Simulation summary

Within PBEsol, cobalt(II) chromate (#62) (remark: doubtful: the cells may be in different spin or electronic states, so their differences needn't come from the stated change) is found to have a lattice constant a of 9.872 Å, a lattice constant b of 5.559 Å, a lattice constant c of 4.524 Å and a density of 4.680 g/cm³. In the lab, CoCrO4 (phase not stated) shows a density of 4 g/cm³ (298 K). Within PBEsol, HfZr2SiS8 (Pmm2) is found to have a theoretical band gap of 0.00 eV. TaNbMo3 (#160) (uniaxial strain ∥ [1-100]: +2.4%) was studied in PET-OMat-S (machine-learned potential), where its energy relative to the unstrained cell equals 5.531 meV/atom and its uniaxial stress, positive in tension equals 4.277 GPa. Within GW (G0W0 from PBE), rock-salt KCl (Fm-3m) is found to have a theoretical band gap of 8.18 eV. In the lab, it shows a band gap of 8.7 eV (rock salt, mostly low-temperature values). Ti2CoAl (#123) was studied in PET-OMat-S (machine-learned potential), where its shear modulus (Hill average) equals 39.81 GPa, its Young's modulus (Hill average) equals 108.0 GPa, its elastic constant C11 equals 178.5 GPa, its elastic constant C12 equals 73.45 GPa, its elastic constant C13 equals 118.5 GPa and its elastic constant C33 equals 154.1 GPa. La2ScAlO6 (#187) was studied in HSE06, where its theoretical smallest direct gap equals 4.975 eV. Within HSE06, CuAu-ordered AlGaAs2 (P-4m2) (+0.5% uniaxial strain along [100]) is found to have a theoretical smallest direct gap of 2.046 eV. Within PBEsol, Co4GeSi3 (#146) (P = 6 GPa) is found to have a volume of 10.6 Å³/atom. SnCuPF (#123) was studied in r2SCAN, where its elastic constant C33 equals 326.7 GPa, its elastic constant C44 equals 23.20 GPa, its Poisson's ratio (Hill average) equals 0.275, its longitudinal speed of sound in a polycrystal equals 4.907 km/s, its transverse speed of sound in a polycrystal equals 2.735 km/s and its elastic Debye temperature equals 351.7 K. NiAg (#166) (+1% (11-20) biaxial strain) was studied in EAM (force field), where its energy relative to the unstrained cell equals 1.717 meV/atom and its mean in-plane stress, positive in tension equals 1.896 GPa. Within WC, NbZrC2 (#156) (remark: doubtful: it includes the strain energy of another functional's geometry) is found to have a formation energy of -0.26 eV/atom. hexagonal close-packed palladium (initial structure: hcp) was studied in PBEsol, where its density of states within about 0.2 eV of the Fermi level equals 2.310 states/eV per atom, its mean Fermi velocity equals 2.504 10⁵ m/s and its energy relative to the fcc structure equals 34.68 meV/atom. HfZr3S8 (#115) was studied in PBEsol, where its density equals 4.920 g/cm³, its mean distance to the nearest neighbour equals 2.531 Å, its lattice constant a equals 4.357 Å, its lattice constant c equals 12.60 Å and its mean distance from the S site to its 2 nearest neighbours equals 2.531 Å. Within WC, body-centered cubic potassium metal is found to have a density of states within about 0.2 eV of the Fermi level of 0.751 states/eV per atom and a mean Fermi velocity of 8.427 10⁵ m/s. HfV2TiSi8 (#8) (+1% biaxial strain in (001), no Poisson relaxation) was studied in r2SCAN, where its mean distance to the nearest neighbour equals 2.483 Å, its shortest distance from Si to its first shell of neighbours equals 2.371 Å and its longest distance from Si to its first shell of neighbours equals 3.256 Å. Within PBE, Ho3Fe2Si3 (#63) is found to have a lattice constant a of 4.071 Å, a lattice constant b of 10.47 Å and a lattice constant c of 13.54 Å. LuScTa2O8 (#3) (-2.25% (001) biaxial strain) was studied in PBEsol, where its energy relative to the unstrained cell equals 11.64 meV/atom and its mean in-plane stress, positive in tension equals -6.806 GPa. VTiSi2 (Pmmm) was studied in PBE, where its density of states within about 0.2 eV of the Fermi level equals 0.727 states/eV per atom and its mean Fermi velocity equals 3.752 10⁵ m/s. Within r2SCAN, K2S2O4ClF (Pm) (-2% uniaxial strain along [100]) (remark: doubtful) is found to have a hole mass (harmonic mean over directions) of 0.567 m_e. Within PBE, BaPbV2Se6 (#187) (P = 4 GPa) is found to have a magnetic moment of 0.13 μB/atom. α-mercurous molybdate (uniaxial strain ∥ [001]: +1.6%) was studied in r2SCAN+rVV10, where its hole mass (harmonic mean over directions) equals 0.566 m_e, its energy relative to the unstrained cell equals 0.746 meV/atom and its uniaxial stress, positive in tension equals 1.043 GPa. YSn3 (#225) (P = 2 GPa) was studied in PET-OMat-S (machine-learned potential) (remark: without LO-TO splitting), where its highest zone-center phonon equals 112 cm-1. AlN (F-43m) was studied in PBE, where its volume equals 10.7 Å³/atom. Experiment gives AlN (P63mc) a volume of 10.43 Å³/atom (diffraction). GaIn4P4As (#160) was studied in PBEsol, where its formation energy equals -0.22 eV/atom.